DFT (PBEsol) gives W<sub>2</sub>MoTa (P4/mmm, no. 123) a ΔE<sub>f</sub> of -0.08 eV per atom.
DFT (PBEsol) predicts that Tl<sub>2</sub>Ru (Fddd, no. 70) has a ΔE<sub>f</sub> of 0.53 eV per atom.
DFT (PBE) predicts that InAl<sub>2</sub>N<sub>3</sub> (P-3m1, no. 164) has a m<sub>e</sub>* of 0.36 m₀.
MEAM (force field) predicts that α-Ti (5 GPa) has a V/N of 16.9 A^3/atom. Experimentally, Ti (P63/mmc) at ambient pressure has a volume of 17.66 Å³/atom (diffraction).
DFT (LDA) predicts that TaNb2 (Fd-3m) (on the lattice of TaV2) has a density of states within about 0.2 eV of the Fermi energy of 0.552 states/eV per atom.
DFT (r2SCAN) predicts that CaP<sub>6</sub> (Pm-3m, no. 221) has a volumetric mass density of 1.956 g/cm3, a mean nearest-neighbour distance of 2.317 angstrom, a cell length a of 5.767 angstrom and a mean P-site bond distance (CN = 5) of 2.530 angstrom.
mBJ+SOC predicts that KLiTe (P4/nmm) (at 2 GPa) has a calculated lowest direct bandgap of 3.876 eV.
DFT (r2SCAN) gives B3 BeSe a V/N of 17.2 A^3/atom.